DFT results

formula; symmetry; system; method; remark; result; experiment
ordered Hf0.5Ti0.5Ge0.5Si1.5; C2; ε_[100] = -0.5%, uniaxial; PET-OMAD-S (machine-learned potential); -; volume 15.2 Å³ per atom; -
LaYAlScO6; R3; -; PW91; -; electron effective mass 0.65 electron masses; -
W3S4Se2; -; two-dimensional structure, +1.2% equibiaxial in-plane strain; DFT (PBEsol); doubtful; hole mass (harmonic mean over directions) 0.419 m_e; -
BiVTe4; P2/m; under biaxial strain of -3.6% in the (001) plane, other dimensions fixed; PET-OMat-S (machine-learned potential); doubtful: it relaxed to a cell whose proportions differ from the given one's by over 8%; "energy relative to the unstrained cell 15.41 meV/atom; mean in-plane stress, positive in tension -2.384 GPa"; -
inverse spinel magnesium orthostannate; Imma; +3% shear deformation between [010] and [001]; DFT (PBE); -; electron effective mass 0.30 electron masses; -
Ag2SnBr6; Fm-3m; -; DFT (r2SCAN); doubtful; hole mass (harmonic mean over directions) 1.062 m_e; -
Co2Ti2NiCuAl6; Pmm2; -; MACE-MPA-0 (machine-learned potential); without LO-TO splitting; highest zone-center phonon 379 cm⁻¹; -
W3MoSe3Te5; Pm; -; r²SCAN+D3(BJ); -; "shortest distance from Se to its first shell of neighbours 2.509 Å; longest distance from Se to its first shell of neighbours 2.701 Å"; -
ordered Ge0.25Si0.75; P-4m2; under biaxial strain of -4.5% in the (001) plane, other dimensions fixed; GFN1-xTB (tight binding); without LO-TO splitting; highest zone-center phonon 509 cm⁻¹; Ge0.25Si0.75 (diamond-type random alloy, Fd-3m): highest zone-centre phonon = 502 cm⁻¹ (film, 300 K, Raman scattering)
K2PbGeO4; C2; -; SevenNet-0+D3(BJ) (machine-learned potential); -; volume 17.6 Å³ per atom; -
ordered Hg0.5Mg0.5Se0.5Te0.5; P4/mmm; -; DFT (PBEsol); -; "lattice constant a 4.069 Å; lattice constant c 5.900 Å; density 7.335 g/cm³; mean distance to the nearest neighbour 2.877 Å"; -
ordered LaSc0.5Al0.5N2; R3m; -; WC; -; calculated band gap 0.21 eV; -
CoRu2Cu; P-6m2; -; DFT (PBEsol); -; "density of states within about 0.2 eV of the Fermi level 0.932 states/eV per atom; mean Fermi velocity 3.883 10⁵ m/s; spin polarisation near the Fermi level 15.44 %; largest spin moment on one atom 1.364 μB"; -
WReSe3Te; P3m1; -; PBE+D3(BJ); -; volume 20.4 Å³ per atom; -
ordered PbS0.5Se0.5; Pmm2; -; DFT (PBE); doubtful; hole mass (harmonic mean over directions) 0.132 m_e; -
ordered Sc1.5Ga0.5YN3; R3; -; hybrid DFT (HSE06); -; calculated band gap 2.42 eV; -